PBEsol gives ordered Nb3Te0.5Se0.5 (space group Pm-3) a theoretical band gap E_g of 0.0 eV. HSE06 predicts that Pb5SSe2Te2(100) (space group I4mm) (9.3 Å film) has an ionization potential (IP) of 4.7 eV. Experimentally, CaO (Fm-3m) has a volume of 13.97 Å³/atom (293 K, diffraction). TM predicts that CaO (quicklime) has an average volume per atom of 14 Å3/atom. PBEsol predicts that the (010) surface of NbW2Mo (space group Immm) (4.5 Å film) has an electron work function of 4.5 eV. HSE06+D3(BJ) gives CdVO3 (space group P-1) a theoretical band gap E_g of 0.9 eV. PBEsol predicts that Rh7Pt2 (space group P-31m) has an electronic density of states near the Fermi level (within about 0.2 eV) of 1.485 states/eV per atom. r²SCAN predicts that a neutral Nb-on-Zn antisite defect (Nb_Zn) in Nb2Rh9Zn (space group P4/mmm) (48-atom cell) has an average outward relaxation of the first-neighbor shell around the defect of 0.007 angstrom and a greatest distance moved by any host atom of 0.052 angstrom. PBEsol predicts that HfZr4C4N(001) (space group I4/mmm) (11.6 Å film) has an electron work function of 3.7 eV. LDA predicts that neutral N at an interstitial site (N_i) in UPd5Al2 (space group Fmmm) (32-atom cell) has an electronic density of states near the Fermi level (within about 0.4 eV) of 1.097 states/eV per atom, a spin polarisation in the vicinity of the Fermi level of 65.73 %, a total magnetization of the cell of 6.504 μB and a maximum site-projected spin moment of 1.708 μB. LDA gives the (100) surface of LiAuS2 (space group C2/m) (13.4 Å film) a conduction band minimum below the vacuum level of 5.7 eV. HSE06 gives CaLa2InO (space group P4/mmm) an electronic density of states near the Fermi level (within about 0.4 eV) of 0.418 states/eV per atom. SOGGA gives Sc2RuIrZn2 (space group Pm) an electronic density of states near the Fermi level (within about 0.4 eV) of 0.474 states/eV per atom. PET-OMAD-S (machine-learned potential) predicts that SrGaN (space group P4/nmm) has a C44 of 31.55 GPa, a Poisson's ratio (Voigt–Reuss–Hill average) of 0.262, a longitudinal wave speed c_L in a polycrystal of 4.792 km s⁻¹, an aggregate shear-wave velocity V_S of 2.720 km s⁻¹ and a Debye temperature derived from elastic moduli of 342.8 K. r²SCAN gives a neutral missing Sn atom (V_Sn) (site 1 of 3) in Sr2Cu3ZnSn4 (space group P-4m2) (30-atom cell, from the pure elements) an E_f of 1.2 eV. PBEsol predicts that a (100) film of CaNiCN (about 9 Å thick (on the ordered crystal's own axes)) has a theoretical band gap E_g of 0.0 eV. PBEsol predicts that a slab cut parallel to the (100) plane of Co3Pt2Ni4 (about 11 Å thick (on the ordered crystal's own axes), with Cu for the outermost Ni) has a theoretical band gap E_g of 0.0 eV.